{"formula": "SiSn", "sg": "I-4m2", "xc": "DFT (LDA)", "density of states within about 0.2 eV of the Fermi level [states/eV per atom]": 0.396, "mean Fermi velocity [10⁵ m/s]": 12.74}
{"formula": "GeSi2O6", "sg": "C222", "xc": "AM05", "electron effective mass [electron masses]": 0.56}
{"formula": "TiMoMn2", "sg": "Fm-3m", "xc": "revPBE", "density of states within about 0.2 eV of the Fermi level [states/eV per atom]": 0.360, "mean Fermi velocity [10⁵ m/s]": 3.449}
{"formula": "VSnSe4", "case": "sheet", "xc": "DFT-PBEsol", "work function [eV]": 5.42}
{"formula": "LaYAl2O6", "sg": "P4/mmm", "xc": "SevenNet-0 (machine-learned potential)", "bulk modulus [GPa]": 193}
{"formula": "Sr2ZrSnO6", "sg": "Amm2", "xc": "rigid-ion Morse (force field)", "remark": "doubtful", "shear modulus (Hill average) [GPa]": 97.42, "Young's modulus (Hill average) [GPa]": 245.0, "Poisson's ratio (Hill average)": 0.257, "longitudinal speed of sound in a polycrystal [km/s]": 7.217, "transverse speed of sound in a polycrystal [km/s]": 4.125, "elastic Debye temperature [K]": 566.8}
{"formula": "GaInN2", "sg": "P-4m2", "case": "at 1.5 GPa", "xc": "r2SCAN+rVV10", "calculated smallest direct gap [eV]": 0.676, "experiment": "In0.5Ga0.5N (alloy, wurtzite, P63mc): band gap 1.75 eV (film, 295 K, optical absorption)"}
{"formula": "Sr6Ru2ZnO12", "sg": "C2/m", "case": "+2.4% equibiaxial strain in (001)", "xc": "DFT-PBEsol", "energy relative to the unstrained cell [meV/atom]": 9.444, "mean in-plane stress, positive in tension [GPa]": 4.593}
{"formula": "CdZnTe2", "sg": "P3m1", "xc": "Stillinger-Weber (force field)", "volume [Å³ per atom]": 31.0}
{"formula": "strontium titanium trioxide", "sg": "P4mm", "xc": "DFT (r2SCAN)", "calculated band gap [eV]": 2.28, "experiment": "SrTiO3 (perovskite): band gap 3.2 eV (indirect, approximate)"}
{"formula": "Zr3Nb2WN6", "sg": "Cmmm", "xc": "DFT-PBEsol", "volume [Å³ per atom]": 11.0}
{"formula": "plumbous oxide", "case": "free-standing 2D crystal, isotropic in-plane strain of +1%", "xc": "DFT-PBE", "ionization energy [eV]": 4.46}
{"formula": "Ta2Ir", "sg": "I4/mcm", "xc": "PET-OMat-S (machine-learned potential)", "bulk modulus [GPa]": 234}
{"formula": "cubic gallium mononitride", "case": "+1.2% equibiaxial strain in (110)", "xc": "PW91", "lowest optical phonon at the zone centre (negative if imaginary) [cm⁻¹]": 534.9}
{"formula": "W4S3Se5", "sg": "Cm", "case": "-1.5% uniaxial strain along [010]", "xc": "PBE+D3(BJ)", "energy relative to the unstrained cell [meV/atom]": 3.058, "uniaxial stress, positive in tension [GPa]": -3.375}
{"formula": "In2S2Te", "sg": "I41md", "xc": "DFT (LDA)", "hole mass (harmonic mean over directions) [m_e]": 2.004}
{"formula": "Cd4SSeTe2", "sg": "Pm", "case": "at 1 GPa", "xc": "HSE06@PBE", "calculated smallest direct gap [eV]": 1.066}
{"formula": "BaSrTa2O6", "sg": "P4/mmm", "xc": "LAK", "volume [Å³ per atom]": 13.8}
{"formula": "SnMgSeTe", "sg": "R3m", "xc": "PBE+D3(BJ)", "calculated band gap [eV]": 0.46}
{"formula": "TiSn3Se8", "sg": "C2/m", "case": "+2% biaxial strain in the (100) plane, other dimensions held", "xc": "r2SCAN+D3(BJ)", "mean distance to the nearest neighbour [Å]": 2.675, "shortest distance from Sn to its first shell of neighbours [Å]": 2.714, "longest distance from Sn to its first shell of neighbours [Å]": 2.765}
{"formula": "Ga4AlP4As", "sg": "Imm2", "case": "-0.8% equibiaxial strain in (001)", "xc": "GFN1-xTB (tight binding)", "energy relative to the unstrained cell [meV/atom]": 0.921, "mean in-plane stress, positive in tension [GPa]": -0.835}
{"formula": "CrTeO3F", "sg": "P21/c", "xc": "DFT (r2SCAN)", "magnetic moment [μB per atom]": 0.50}
{"formula": "CoMo3", "sg": "Immm", "xc": "SevenNet-l3i5 (machine-learned potential)", "remark": "not the ground state", "volume [Å³ per atom]": 14.7}
{"formula": "Pb2HfSnO6", "sg": "C2/m", "xc": "DFT (r2SCAN)", "hole mass (harmonic mean over directions) [m_e]": 1.015}
{"formula": "Co2Pd3Si10", "sg": "I4/mmm", "case": "-1.6% equibiaxial strain in (001)", "xc": "MACE-MPA-0 (machine-learned potential)", "energy relative to the unstrained cell [meV/atom]": 2.261, "mean in-plane stress, positive in tension [GPa]": -1.536}
{"formula": "wurtzite AlP", "sg": "P63mc", "xc": "GFN1-xTB (tight binding)", "remark": "without LO-TO splitting", "highest zone-center phonon [cm⁻¹]": 372}
{"formula": "Ag2CuSn", "sg": "Pmm2", "xc": "PET-MAD-S 1.6 (machine-learned potential)", "bulk modulus [GPa]": 91}
{"formula": "Ti2SiGe", "sg": "C2/m", "xc": "DFT (r2SCAN)", "volume [Å³ per atom]": 15.2}
{"formula": "CaHgAsI", "sg": "Pmm2", "xc": "PBE+SOC", "formation energy [eV per atom]": -0.80}
{"formula": "Ga2AsSb", "sg": "P3m1", "xc": "MACE-MPA-0 (machine-learned potential)", "formation energy [eV per atom]": -0.22}
{"formula": "PtInSn", "sg": "F-43m", "case": "uniaxial [001] strain of +2.4%", "xc": "DFT-PBEsol", "density of states within about 0.2 eV of the Fermi level [states/eV per atom]": 0.318, "mean Fermi velocity [10⁵ m/s]": 10.31, "energy relative to the unstrained cell [meV/atom]": 3.648, "uniaxial stress, positive in tension [GPa]": 2.213}
{"formula": "PtNi3Al4", "sg": "Pm", "xc": "DFT-PBEsol", "formation energy [eV per atom]": -0.68}